First-principles data

formula	symmetry	case	theory	remark	ω_max(Γ) [cm^-1]	experimental value
Al5 As4 Ga3 Sb4	R3m	-	GGA-PBEsol	without LO-TO splitting	360	-
Ba4 Sr1 Te5	R-3m	uniaxially strained by +2.4% along [0001]	r²SCAN	without LO-TO splitting	145	-
Ag1 Ti2	I4/mmm	-	r²SCAN	without LO-TO splitting	295	-
Cd1 Sc2	Cmcm	constrained to the Sc2Zn lattice	GGA-PBEsol	without LO-TO splitting	273	-
HfIrSb	F-43m	on the lattice of TiIrSb	r²SCAN	without LO-TO splitting	204	-
Ba2 La1 Nb1 O6	R-3	(0001) in-plane biaxial strain of -1.6%	r²SCAN	without LO-TO splitting	784	-
Pb2HgZnTe4	Pmm2	-	N12	without LO-TO splitting	152	-
zinc-blende HgSe	F-43m	(110) in-plane biaxial strain of -2%	PET-OMat-S (machine-learned potential)	without LO-TO splitting	123	unstrained HgSe (F-43m): highest zone-centre phonon 133 cm⁻¹ (90 K, Raman scattering)
Bi2 Ca2 O7	P-1	-	PET-OMat-S (machine-learned potential)	without LO-TO splitting	631	-
β-BeO	-	(100) in-plane biaxial strain of +2.4%	GGA-PBEsol	without LO-TO splitting	933	unstrained BeO (bromellite, P63mc): highest zone-centre phonon 1097 cm⁻¹ (Raman)
Ag1 As2 In3 S2	P-4m2	4.5 GPa	MACE-MPA-0 (machine-learned potential)	without LO-TO splitting	291	-
ilmenite-type MnNiO3	R-3	-	CHGNet 0.3.0 (machine-learned potential)	without LO-TO splitting	506	-
La3 Zn2	Immm	-	GGA-PBEsol	without LO-TO splitting	154	-
Mg1 Nb1 Ni2	P4/mmm	-	HSEsol	without LO-TO splitting	297	-
Bi2 Ca1 O6	P-31m	-	HSE	without LO-TO splitting	599	-
Br1 Ga1 Se1	P21/m	constrained to the GaSeCl lattice	rVV10	without LO-TO splitting	313	-